Computed values

According to r2SCAN+U, NaCoF3 in R-3c has a cell volume per atom of 12 Å³ per atom. In experiments on NaCoF3 (Pnma), the volume is 11.83 Å³/atom (293 K, diffraction). At the HSE level, rhombohedral W2LiNa3O8 in R-3m shows a cell volume per atom of 13 Å³ per atom. According to r²SCAN, Nb4Ir4Ga5 in P-43m has a cell volume per atom of 17 Å³ per atom. At the r²SCAN level, tetragonal TlMn2SbTe in I4mm shows a cell volume per atom of 29 Å³ per atom. According to r2SCAN+rVV10, orthorhombic Cu3KTe3 in Cmcm has a cell volume per atom of 27 Å³ per atom. At the r2SCAN+rVV10 level, bcc Ta shows a cell volume per atom of 18 Å³ per atom. Experiment gives it a volume of 18.01 Å³/atom (diffraction). At the r2SCAN+U+rVV10 level, monoclinic CoNiTl2Cl6 in P21/c shows a cell volume per atom of 23 Å³ per atom. At the r2SCAN+rVV10 level, cubic SnZrMn2 in Fm-3m shows a cell volume per atom of 17 Å³ per atom. At the r²SCAN level, Ca2Fe2IrO8 in C2 shows a cell volume per atom of 12 Å³ per atom. At the r2SCAN+U level, KMn2F7 in Cmce shows a cell volume per atom of 12 Å³ per atom. According to r²SCAN, trigonal ScCaNaF6 in P3 has a cell volume per atom of 11 Å³ per atom. At the r²SCAN level, Rh2NbGa in Fm-3m shows a cell volume per atom of 15 Å³ per atom. According to r²SCAN, rhombohedral AlCoLu in R-3m (treated as non-magnetic) has a cell volume per atom of 16 Å³ per atom. According to r²SCAN, orthorhombic Zn2AuPd2Sr in Cmmm has a cell volume per atom of 19 Å³ per atom. At the r²SCAN level, orthorhombic SnZn2GeN4 in Pmn21 shows a cell volume per atom of 12 Å³ per atom. According to r²SCAN, orthorhombic GaMnFe2 in Cmcm has a cell volume per atom of 13 Å³ per atom. At the r²SCAN level, hexagonal Os3W7B2C6 in P-6m2 shows a cell volume per atom of 11 Å³ per atom. According to GGA-PBE, 1T-CrTe2 in P-3m1 has a cell volume per atom of 26 Å³ per atom. At the HSE level, orthorhombic BeMgO2 in Cmc21 shows a cell volume per atom of 8 Å³ per atom. At the r²SCAN level, cubic TiZrBa2O6 in Fm-3m shows a cell volume per atom of 14 Å³ per atom. At the GGA-PBE level, hexagonal FeTi6Sb2 in P-62m shows a cell volume per atom of 18 Å³ per atom. According to r²SCAN, orthorhombic Mn3CdS4 in Cmmm has a cell volume per atom of 18 Å³ per atom. According to GGA-PBE, monoclinic BPO4 in Pc has a cell volume per atom of 11 Å³ per atom. In the lab, BPO4 (P3121) shows a volume of 9.48 Å³/atom (diffraction). According to r²SCAN, hexagonal Sn3In2NbTh3 in P63/mcm has a cell volume per atom of 27 Å³ per atom. At the r2SCAN+D4 level, triclinic As3POS5 in P1 shows a cell volume per atom of 25 Å³ per atom. At the r²SCAN level, hexagonal GaCdLu in P63mc shows a cell volume per atom of 21 Å³ per atom. According to r²SCAN, rhombohedral NaF3 in R-3m has a cell volume per atom of 15 Å³ per atom. At the GGA-PBE level, K2AgP in Cmcm shows a cell volume per atom of 29 Å³ per atom. When it is measured, the volume is 28.14 Å³/atom (diffraction). According to r2SCAN+U, triclinic V3Fe3O10 in P-1 has a cell volume per atom of 10 Å³ per atom. At the r²SCAN level, trigonal Hf3Mg2SrN6 in P-3m1 shows a cell volume per atom of 12 Å³ per atom. According to HSE, Sr2LuTaO6 in R-3 has a cell volume per atom of 14 Å³ per atom. According to r²SCAN, orthorhombic V2BC in Cmcm has a cell volume per atom of 9 Å³ per atom.